Calculated properties

formula & symmetry & case & functional & result & experimental value \\
\hline
H1 O2 V1 & Pc & - & r2SCAN+U+rVV10 & calculated band-gap energy 0.96 eV & - \\
Au9 Y1 & P4/m & - & DFT (r2SCAN) & volume 18.4 Å³/atom & - \\
Br4 Pd1 Pt1 & P4₂/m & - & r2SCAN+rVV10 & formation energy from the elements -0.31 eV atom⁻¹ & - \\
F4 Mn1 V1 & P2₁/c & - & r2SCAN+U & mass per unit volume 3.92 g cm⁻³; energy relative to competing phases 2 meV per atom & - \\
Cr1 Rh6 V1 & Fm3̄m & - & DFT (r2SCAN) & μ_0M_s 0.19 T; magnitude of the spin polarization at the Fermi level 22 %; energy change from FM to the most stable non-FM ordering 160 meV per magnetic atom & - \\
Al2 Ba1 F5 N1 & Immm & - & DFT (r2SCAN) & formation energy from the elements -3.02 eV atom⁻¹ & - \\
As2 Na1 O8 Pa1 & C2/m & - & DFT (r2SCAN) & net magnetization 0.00 Bohr magnetons per atom & - \\
H5 Rh1 Sr2 & I4mm & - & DFT (r2SCAN) & volume 13.8 Å³/atom & - \\
Co4 Cs3 O8 & P4̄ & - & r2SCAN+U & energy relative to competing phases 48 meV per atom & - \\
double perovskite Ba₂YBiO₆ & Fm3̄m & - & DFT (r2SCAN) & calculated band-gap energy 2.78 eV & - \\
CoBrCl & I212121 & - & r2SCAN+U & volume 28.7 Å³/atom & - \\
ordered Rb₀.₅K₂.₅Na₂Lu₇O₁₃ & Pm & - & r2SCANh & mass per unit volume 7.52 g cm⁻³; energy relative to competing phases 36 meV per atom & - \\
Be2 F6 Mn1 & I4̄2m & - & DFT (PBE) & max. atomic moment 4.03 μ_B; μ_0M_s 0.00 T; energy change from FM to the most stable non-FM ordering -1 meV per magnetic atom & - \\
Cl6 Ni1 Rb2 & Fm3̄m & - & DFT (r2SCAN) & net magnetization 0.00 Bohr magnetons per atom & - \\
Ba1 Co4 O12 Ra3 & Pmm2 & - & r2SCAN+U & volume 13.8 Å³/atom & - \\
Br1 In1 S1 & Pmmn & - & r2SCAN+rVV10 & mass per unit volume 4.80 g cm⁻³; energy relative to competing phases 2 meV per atom; cohesive energy per atom 3.28 eV atom⁻¹ & - \\
Co1 Cs1 O2 & P2₁ & - & r2SCAN+U & max. atomic moment 2.69 μ_B; μ_0M_s 0.00 T; energy change from FM to the most stable non-FM ordering -180.1 meV per magnetic atom & Co1 Cs1 O2 (Cmce): ordered moment = 2.628 μB (for Co, 300 K, neutron powder diffraction) \\
V1 Zn3 & P4/mmm & double counting: fixed, kelvin: 600 & PBEsol+DMFT at 600 K with a fixed double counting & minimum of the magnetic-ion character at the VBM and at the CBM (DMFT, 0 if gapless or if the gap is set by a wide band) 0.0 % & - \\
In2 Mg1 Se4 & I4̄2m & - & r2SCAN+rVV10 & frequency of the lowest-lying optic mode at the zone centre 65 1/cm; highest zone-centre phonon wavenumber with the longitudinal-optical (LO) correction 304 1/cm & - \\
Ta5Os2Cu & R-3m & - & DFT (PBE) & calculated band-gap energy 0.00 eV & - \\
tetragonal Rb₂TeBr₆ & - & - & r2SCAN+rVV10 & volume 34.1 Å³/atom & - \\
BeHCl & Cmc21 & start: r²SCAN & GW (G0W0 from r2SCAN) & calculated band-gap energy 8.74 eV & - \\
MgF2·5H2O & Pbcn & - & DD-r2SCANH & excess of the smallest direct bandgap over the fundamental bandgap at the DD-r2SCANH level 0.00 eV & - \\
Mn(HCO3)2 & P21/c & - & r2SCAN+U+rVV10 & max. atomic moment 4.24 μ_B; μ_0M_s 0.00 T; energy change from FM to the most stable non-FM ordering -7 meV per magnetic atom & - \\
Fe1 H1 Mn3 O8 & Pm & - & DFT (r2SCAN) & mass per unit volume 5.05 g cm⁻³; energy relative to competing phases 22 meV per atom; cohesive energy per atom 4.84 eV atom⁻¹ & - \\
F6 Li1 Na1 Si1 & P321 & - & diffusion Monte Carlo on cohesion (with LDA's fixed nodes, against r2SCAN) & DMC correction to the cohesive energy 0.08 eV atom⁻¹ & - \\
Cl5 Ni1 Rb3 & C2/m & - & r2SCAN+U & mass per unit volume 2.96 g cm⁻³; energy relative to competing phases 60 meV per atom & - \\
C2 Ca1 Li1 N1 & Cm & - & DFT (PBEsol) & net magnetization 0.00 Bohr magnetons per atom & - \\
Ag1 S2 Y1 & I4₁md & - & r2SCANh & volume 22.0 Å³/atom & - \\
LuN & Fm-3m & - & DFT (PBE) & mass per unit volume 11.63 g cm⁻³; energy relative to competing phases -1335 meV per atom; cohesive energy per atom 6.48 eV atom⁻¹; D(EF) 0.02 per eV per atom & density = 11.6 g/cm³ \\
Cu2 Pb6 Se9 Sn2 & C2/m & - & DFT (r2SCAN) & formation energy from the elements -0.51 eV atom⁻¹ & - \\
B6 Ni20 Sc3 & Fm3̄m & - & DFT (r2SCAN) & mass per unit volume 7.79 g cm⁻³; energy relative to competing phases -25 meV per atom; cohesive energy per atom 5.34 eV atom⁻¹; D(EF) 0.56 per eV per atom & - \\